Calculated properties

HSE06 run on Sr₄GeSeBr₂ (space group P2/m), constrained to the Sr₄GeSeI₂ lattice finished: theoretical band gap = 0.40 eV
LAK run on Ru2PtNiAl4 (space group P4mm) finished: density of states within about 0.2 eV of the Fermi level = 0.355 states/eV per atom
CHGNet 0.3.0 (machine-learned potential) run on Cs₂NaNF₆ (space group Fm3̄m), 3 GPa finished: volume = 14.7 Å³ per atom
optB88-vdW run on Ba₂ZnAl (space group Imm2), biaxially strained by -1.5% in the (100) plane (remark: doubtful: the k-mesh, or the interpolation on it, may be too coarse) finished: density of states within about 0.2 eV of the Fermi level = 0.776 states/eV per atom, mean Fermi velocity = 3.600 10⁵ m/s, energy relative to the unstrained cell = 3.245 meV/atom
r2SCAN+rVV10 run on rutile SnO₂ (space group P4₂/mnm), biaxially strained by -1.5% in the (100) plane finished: volume = 11.9 Å³ per atom [experimental value: unstrained SnO2 (P42/mnm): volume = 11.91 Å³/atom (diffraction)]
EAM (force field) run on Ag3Al5 (space group Cm), +1% biaxial strain in the (001) plane finished: volume = 16.8 Å³ per atom
LDA run on Ca₂IrZnC (space group P4/mmm), 20 GPa finished: density of states within about 0.2 eV of the Fermi level = 0.430 states/eV per atom
r²SCAN run on MoAu₃Te₄ (space group P4̄3m), constrained to the MoCu₃Te₄ lattice finished: net magnetic moment = 0.12 μB per atom
LDA run on B2 HfIr (space group Pm-3m) finished: volume = 16.8 Å³ per atom
PET-OMat-S (machine-learned potential) run on MgCdIn₄Se₈ (space group R3m) finished: volume = 27.4 Å³ per atom
r²SCAN run on Sn₈Ge₇Si (space group P3m1), biaxially strained by +0.5% in the (112̄0) plane finished: volume = 28.9 Å³ per atom
PBEsol run on KSnH (space group P21/m) finished: volume = 26.5 Å³ per atom
PBEsol run on Zr₄Ti₄Ag₃Hg (space group I4mm) finished: formation energy = -0.10 eV per atom
MEAM (force field) run on Co₈Pt (space group I4/mmm) finished: elastic constant C44 = 99.58 GPa, Poisson's ratio (Hill average) = 0.322, longitudinal speed of sound in a polycrystal = 5.434 km/s, transverse speed of sound in a polycrystal = 2.784 km/s, elastic Debye temperature = 408.9 K
HSE06 run on In₃Al₂P₂Sb₃ (space group R3m) finished: theoretical band gap = 0.32 eV
LDA run on ZrV₂ (space group P6/mmm) finished: density of states within about 0.2 eV of the Fermi level = 1.628 states/eV per atom
PBEsol run on Mg₅PdIn₂ (space group I4/mmm), biaxially strained by -0.5% in the (001) plane finished: energy relative to the unstrained cell = 0.328 meV/atom, mean in-plane stress, positive in tension = -0.446 GPa
r²SCAN run on Hf₃FeRh₂ (space group P4/mmm), +2.4% equibiaxial strain in (001), other strain components zero finished: density of states within about 0.2 eV of the Fermi level = 0.659 states/eV per atom, spin polarisation near the Fermi level = 16.33 %, largest spin moment on one atom = 1.759 μB, mean in-plane stress, positive in tension = 8.206 GPa
HSE06 run on ZrCoGe (space group P6₃/mmc) (remark: doubtful: a missing or small moment may come from starting with too little spin, or none) finished: density of states within about 0.2 eV of the Fermi level = 0.566 states/eV per atom
evGW@r2SCAN run on Li₈SnGeO₈ (space group Amm2), +1.5% [010]/[001] shear strain finished: theoretical smallest direct gap = 6.799 eV, median energy of the optical transitions = 13.61 eV
PBEsol run on GaAl4BP6 (space group Cm), +1% uniaxial strain along [010] finished: volume = 18.9 Å³ per atom
PET-OMat-S (machine-learned potential) run on MnCo₂Al₃ (space group I4/mmm) finished: lowest optical phonon at the zone centre (negative if imaginary) = 155.5 cm⁻¹
PET-OMat-S (machine-learned potential) run on WVPd₄ (space group P4/mmm) finished: formation energy = -0.16 eV per atom
BEEF-vdW run on La₃LuCo₄Sn₂ (space group Amm2) finished: density of states within about 0.2 eV of the Fermi level = 1.018 states/eV per atom, spin polarisation near the Fermi level = -27.61 %, largest spin moment on one atom = 0.820 μB